First-principles data

Formula & Symmetry & Case & Method & Result & lab value \\
\hline
Ga$_3$PAsSb (11-20) & P3m1 & 6.0 Å film & LDA & mean nearest-neighbor separation 2.410 Å; slab thickness between the outermost nuclei 4.902 Å; smallest interatomic separation 2.306 Å & - \\
α-tin(II) selenide & Pnma & two-dimensional structure, 1 layer & LDA & E$_{vac}$ − E$_{VBM}$ 4.6 eV & SnSe (orthorhombic (GeS-type, Pnma)): ionisation energy = 4.92 eV ((100) face, XPS secondary cut-off) \\
CdZnO$_2$ (11-20) & R3m & 6.9 Å film & LDA & computed E$_g$^dir 0.840 eV & - \\
Ta$_3$Nb$_2$C$_5$ & C2/m & neutral interstitial nitrogen, 30-atom cell & PBE & electronic density of states near the Fermi level (within about 0.4 eV) 0.308 states/eV per atom & - \\